Task: estimate the DFT (PBE) result for orthorhombic ordered CoGe0.5Si0.5 (Pmn2_1).
Answer: computed band gap 0.00 eV

Q: What does PBE0@PBE give for moschelite (mercury(I) iodide) (at a pressure of 3 GPa)?
A: The computed band gap is 2.05 eV.
When HgI (I4/mmm) is measured, the band gap is 2.37 eV (at 300 K, by optical absorption, on a single crystal).

Q: What does HSE06@PBE give for a sheet of PbBr2 (lead(II) bromide)?
A: The computed band gap is 3.56 eV.

Task: estimate the DFT (PBE) result for FeCo2Ni (P-6m2).
Answer: computed band gap 0.00 eV

Task: estimate the TPSS result for monoclinic InSc5N6 (P2/m).
Answer: computed band gap 0.53 eV

Q: What does DFT (PBE) give for tetragonal AlNi6Ru (P4/mmm) (+0.8% [110] uniaxial strain)?
A: The computed band gap is 0.00 eV.

Task: estimate the DFT (PBE) result for chalcopyrite magnesium silicon nitride (I-42d) ((001) biaxial strain, ε∥ = +2.25%, ε⊥ = 0).
Answer: computed band gap 3.48 eV
Experiment gives unstrained MgSiN2 (wurtzite-type superstructure, orthorhombic, Pna21) a band gap of 5.6 eV (powder, X-ray absorption and emission spectroscopy).

Task: estimate the DFT (PBEsol) result for hexagonal AlNbTiC (P-6m2) (+0.8% (0001) biaxial strain).
Answer: computed band gap 0.00 eV

Task: estimate the hybrid DFT (HSE06) result for trigonal ordered Zn0.5Cd0.5Se (P3m1) (+3.6% (0001) biaxial strain).
Answer: computed band gap 1.64 eV
Experiment gives unstrained Zn0.5Cd0.5Se (alloy, F-43m) a band gap of 2.1 eV (experimental value quoted from Adachi's 2009 compilation).

Q: What does hybrid DFT (HSE06) give for hexagonal boron nitride?
A: The computed band gap is 4.81 eV.
Experimentally, it has a band gap of 6.4 eV (hexagonal, approximate).

Task: estimate the DFT (PBE) result for a sheet of GeBiSbTe4 (uniaxially strained in-plane by +4%, normal to a shortest lattice vector).
Answer: computed band gap 0.54 eV

Task: estimate the DFT (PBEsol) result for orthorhombic CuPd3 (Cmmm) (in the Ni3Cu lattice).
Answer: computed band gap 0.00 eV